Computed values

- ZrCuGa2 (No. 123), 1.5 GPa: DFT-PBEsol V/N 15.5 Å³ per atom
- Re3Si4 (No. 139), 4 GPa: PET-MAD-S 1.6 (machine-learned potential) V/N 12.8 Å³ per atom
- ScNbSn (No. 129): DFT (r2SCAN) V/N 21.7 Å³ per atom
- TlInCd2F4Cl2 (No. 107), 1 GPa: hybrid DFT (HSE06) V/N 21.2 Å³ per atom
- Ba2Cu3 (No. 166): r2SCAN+SOC V/N 28.7 Å³ per atom
- PbVO2H (No. 123): DFT (r2SCAN) (remark: not the ground state) V/N 11.7 Å³ per atom
- ordered Mg0.5Cd0.25Zn0.25Se (No. 115), (110)-plane biaxial strain: -2%: DFT (r2SCAN) V/N 25.6 Å³ per atom
- LaVO4 (Pban): DFT (LDA) V/N 12.7 Å³ per atom; vs experiment: LaVO4 (P21/c): volume = 13.91 Å³/atom (diffraction)
- ordered MnIn0.5Al0.5 (No. 123): DFT (r2SCAN) (remark: doubtful) V/N 16.2 Å³ per atom
- CsGeSbCl6 (No. 149): DFT (LDA) V/N 32.9 Å³ per atom
- ordered Sn0.75Ge0.25O2 (No. 148): rigid-ion Morse (force field) V/N 10.5 Å³ per atom
- AlNiF6 (No. 148): hybrid DFT (HSE06) V/N 11.4 Å³ per atom
- MgMoN2 (P63/mmc), -1% uniaxial strain along [0001]: TM V/N 9.6 Å³ per atom; vs experiment: unstrained MgMoN2 (P63/mmc): volume = 9.68 Å³/atom (298 K, diffraction)
- HfRu2B2 (No. 139), 4 GPa: PET-MAD-S 1.6 (machine-learned potential) V/N 12.0 Å³ per atom
- MgCeSn (No. 139), (100)-plane biaxial strain: +1%: DFT-PBEsol V/N 26.6 Å³ per atom
- Nd2Ir3Pt (No. 166): MS-B86bl V/N 18.2 Å³ per atom